ZrCl, nanosheet, biaxial in-plane strain ε = -0.8% / LDA / lowest ω$_{opt}$(Γ) (< 0 if imaginary): 73.55 1/cm
α-quartz SiO$_{2}$ [P3$_{2}$21, No. 154], under biaxial strain of -3% in the (0001) plane / PET-MAD-S 1.6 (machine-learned potential) / lowest ω$_{opt}$(Γ) (< 0 if imaginary): 137.2 1/cm
MgB$_{2}$Ge$_{2}$ [Pnnm, No. 58] / MACE-MPA-0 (machine-learned potential) / lowest ω$_{opt}$(Γ) (< 0 if imaginary): 69.94 1/cm
ScSbSe2Te, sheet / MACE-MPA-0 (machine-learned potential) / lowest ω$_{opt}$(Γ) (< 0 if imaginary): 54.15 1/cm
Hf$_{2}$Si [R-3m, No. 166] / PBE / lowest ω$_{opt}$(Γ) (< 0 if imaginary): 131.3 1/cm
GeSi$_{7}$C$_{8}$ [P3m1, No. 156] / PET-OMat-S (machine-learned potential) / lowest ω$_{opt}$(Γ) (< 0 if imaginary): 95.34 1/cm
CoHfO$_{3}$ [R-3, No. 148] / PBE / lowest ω$_{opt}$(Γ) (< 0 if imaginary): 109.6 1/cm
AgAlPCl [R3m, No. 160] / PBE+D3(BJ) / lowest ω$_{opt}$(Γ) (< 0 if imaginary): -84.12 1/cm
NaLiC$_{2}$ [Imm2, No. 44], (010)-plane biaxial strain: +3%, cell clamped out of plane / PBE / lowest ω$_{opt}$(Γ) (< 0 if imaginary): 167.3 1/cm
Sr$_{2}$ScTaO$_{6}$ [Amm2, No. 38] / PBEsol / lowest ω$_{opt}$(Γ) (< 0 if imaginary): 36.19 1/cm
fluorite-type CoSi2 [Fm-3m], +4.5% shear strain between [001] and [110] / PBE / lowest ω$_{opt}$(Γ) (< 0 if imaginary): 312.4 1/cm
LiCuS [F-43m, No. 216] / PBEsol+D3(BJ) / lowest ω$_{opt}$(Γ) (< 0 if imaginary): 210.3 1/cm
CuAu-ordered InGaP2 [P-4m2] / PW91 / lowest ω$_{opt}$(Γ) (< 0 if imaginary): 80.64 1/cm
WMoS$_{2}$Se$_{2}$ [P-6m2, No. 187], under biaxial strain of +0.5% in the (0001) plane / PBE+D3(BJ) / lowest ω$_{opt}$(Γ) (< 0 if imaginary): 31.96 1/cm
WS$_{2}$ [P6$_{3}$/mmc, No. 194] / GFN1-xTB (tight binding) / lowest ω$_{opt}$(Γ) (< 0 if imaginary): 23.64 1/cm
YF$_{3}$ [Pm-3m, No. 221] / PBE / lowest ω$_{opt}$(Γ) (< 0 if imaginary): 96.47 1/cm / average ε$_{∞}$: 1.958 / long-wavelength refractive index n$_{∞}$ averaged over polarisation directions: 1.399 / birefringence (n$_{e}$ − n$_{o}$): 0.000; vs experiment: YF3 (Pnma): electronic permittivity 2.453 (along c, 295 K, polarized infrared reflectance), refractive index 1.46 (at 2500 nm)
SnPbO$_{3}$ [Amm2, No. 38] / LDA / lowest ω$_{opt}$(Γ) (< 0 if imaginary): -54.22 1/cm
MnFe$_{3}$ [Pm-3m, No. 221], (001)-plane biaxial strain: +1.5%, cell clamped out of plane / PBEsol (remark: doubtful) / lowest ω$_{opt}$(Γ) (< 0 if imaginary): 122.0 1/cm
InGaSeTe [P-3m1, No. 164] / MACE-MPA-0+D3(BJ) (machine-learned potential) / lowest ω$_{opt}$(Γ) (< 0 if imaginary): 16.39 1/cm
CoZnTe2 [R-3m] / MACE-MPA-0 (machine-learned potential) / lowest ω$_{opt}$(Γ) (< 0 if imaginary): 59.27 1/cm
N1 Sn3 Tl1 [Pm-3m] / PBE / lowest ω$_{opt}$(Γ) (< 0 if imaginary): -237.5 1/cm
Mn$_{3}$SeO$_{6}$ [R3, No. 146] / PET-OMat-S (machine-learned potential) / lowest ω$_{opt}$(Γ) (< 0 if imaginary): 120.8 1/cm
HfRuWN3 [I4mm] / PET-OMat-S (machine-learned potential) / lowest ω$_{opt}$(Γ) (< 0 if imaginary): -84.53 1/cm
epsilon-FeSi [P213], +0.8% biaxial strain in the (001) plane / SevenNet-l3i5 (machine-learned potential) / lowest ω$_{opt}$(Γ) (< 0 if imaginary): 138.8 1/cm